Calculated properties

r²SCANh run on spinel CdGa2O4 [Fd-3m, cubic] finished: calculated energy gap = 3.2 eV; vs measured: band gap 3.5 eV (powder, diffuse reflectance)
DFT-r2SCAN run on YTaN [Pmmn, orthorhombic], no spin finished: calculated energy gap = 0.0 eV
DFT-r2SCAN run on Sc11Ag15Ge21 [Pmm2], no spin finished: calculated energy gap = 0.0 eV
DFT-r2SCAN run on Nb2F [C2/m, monoclinic], no spin finished: calculated energy gap = 0.0 eV
DFT-HSE06 run on SrCaFeNbO6 [C2/c, monoclinic] finished: calculated energy gap = 2.4 eV
DFT-PBEsol run on ZrW2B6 [R-3m, rhombohedral] finished: calculated energy gap = 0.0 eV
DFT-HSE06 run on 6H-perovskite Ba3CuRu2O9 [Cmcm, orthorhombic] finished: calculated energy gap = 2.6 eV
DFT-r2SCAN run on Cr2Co4P3 [Pnma, orthorhombic] finished: calculated energy gap = 0.0 eV
DFT-HSE06 run on RuV2O5 [P21/c, monoclinic] finished: calculated energy gap = 1.3 eV
DFT-r2SCAN run on LaCuZrN2 [P-1, triclinic] finished: calculated energy gap = 0.0 eV
DFT-HSE06 run on Ca2TaWO6 [P21/c, monoclinic] finished: calculated energy gap = 1.3 eV
r²SCAN+U run on Mo19O49 [P1, triclinic] finished: calculated energy gap = 1.0 eV
r²SCAN+U run on Fe2GaIrO6 [Ibca, orthorhombic] finished: calculated energy gap = 1.2 eV
DFT-r2SCAN run on Y2MoN3 [Immm, orthorhombic] finished: calculated energy gap = 0.0 eV
DFT-r2SCAN run on Ag2RuCO2F6 [P-1, triclinic] finished: calculated energy gap = 0.6 eV
DFT-HSE06 run on K4HgP2 [R-3m, rhombohedral] finished: calculated energy gap = 1.7 eV
DFT-HSE06 run on ilmenite-type KSbO3 finished: calculated energy gap = 4.7 eV
DFT-HSE06 run on Na11LiCd6Ge6S24 [P1] finished: calculated energy gap = 3.5 eV
DFT-r2SCAN run on LaAu2InO4 [P-1, triclinic] finished: calculated energy gap = 1.7 eV
DFT-r2SCAN run on NbMnFeAl [F-43m, cubic] finished: calculated energy gap = 0.0 eV
DFT-HSE06 run on Cs3TlSc2Te6 [C2/c, monoclinic] finished: calculated energy gap = 1.8 eV
DFT-r2SCAN run on Na4Mg4Pb3 [Pmmm] finished: calculated energy gap = 0.0 eV
r²SCAN+rVV10 run on GeV2S4 [Pm, monoclinic] finished: calculated energy gap = 0.0 eV
DFT-r2SCAN run on Ag3ScGeO5 [Cm, monoclinic] finished: calculated energy gap = 1.3 eV